Simulation summary

CaNiGa6 (#123)
functional: HSE06 hybrid DFT
density of states N(E) averaged over approximately E_F ± 0.2 eV: 0.249 states/eV per atom

Co2As2O7 (C2/m), at 15 GPa
functional: PET-OMat-S (machine-learned potential)
cell volume per atom: 11.0 Å^3/atom
experiment: Co2As2O7 (P-1) at ambient pressure: volume 11.81 Å³/atom (295 K, diffraction)

AlLaNi2As2 (P-3m1)
functional: PBEsol+DMFT
calculated band gap E_g: 0.00 eV

cubic perovskite BaFeO3, at 1.5 GPa
functional: HSE06 hybrid DFT
magnetization M: 0.80 μB/atom
experiment: BaFeO3 (cubic perovskite, Pm-3m) at ambient pressure: saturation moment per atom 0.7 μB (powder, in a saturating field, magnetisation)

Ge2AlTaO6 (#166)
functional: MACE-MPA-0 (machine-learned potential)
bulk modulus K: 138 GPa

Sc4S4TeSe (#44)
functional: MACE-MPA-0+D3(BJ) (machine-learned potential)
remark: without LO-TO splitting
highest phonon wavenumber at q = 0 (without LO–TO splitting): 357 1/cm

MgCu3B (#194)
functional: DFT (PBEsol)
elastic modulus C33: 202.0 GPa
elastic modulus C44: 82.56 GPa
VRH Poisson's ratio: 0.290
v_L (polycrystal): 5.811 km s⁻¹
v_t (polycrystal): 3.159 km s⁻¹
θ_D from the mean sound velocity: 461.9 K

NbSnSSe3 (#156)
functional: HSE06+D3(BJ)
formation enthalpy: -0.57 eV atom⁻¹

SrCaAuSb (F-43m), +0.75% uniaxial strain along [100]
functional: evGW0@r²SCAN
calculated smallest direct gap: 0.799 eV

Ta4AlW5 (#123), +1% biaxial strain in the (001) plane
functional: HSE06 hybrid DFT
remark: without LO-TO splitting
highest phonon wavenumber at q = 0 (without LO–TO splitting): 347 1/cm

Li3SbSe2S2 (#42)
functional: r2SCAN meta-GGA
cell volume per atom: 23.5 Å^3/atom

TiNbRuAl5 (#123)
functional: PET-OMat-S (machine-learned potential)
elastic modulus C44: 67.39 GPa
VRH Poisson's ratio: 0.279
v_L (polycrystal): 6.406 km s⁻¹
v_t (polycrystal): 3.547 km s⁻¹
θ_D from the mean sound velocity: 471.2 K

W2TiSiC4 (#156)
functional: BEEF-vdW
density of states N(E) averaged over approximately E_F ± 0.2 eV: 0.489 states/eV per atom

L12 FePt3 (#221), +3% uniaxial strain along [110], other dimensions held
functional: HSE06 hybrid DFT
remark: not the ground state
magnetization M: 1.33 μB/atom
experiment: unstrained FePt3 (disordered, Fm-3m): saturation moment per atom 1 μB (disordered by plastic deformation, 24.9 at.% Fe)

Sr2Al3Ge (#166)
functional: MACE-MPA-0 (machine-learned potential)
cell volume per atom: 23.4 Å^3/atom

Ta4CoSi (#97), +1.6% uniaxial strain along [110]
functional: HSE06 hybrid DFT
density of states N(E) averaged over approximately E_F ± 0.2 eV: 0.727 states/eV per atom
strain energy E_s: 4.055 meV/atom
applied uniaxial stress (σ > 0 for tension): 5.016 GPa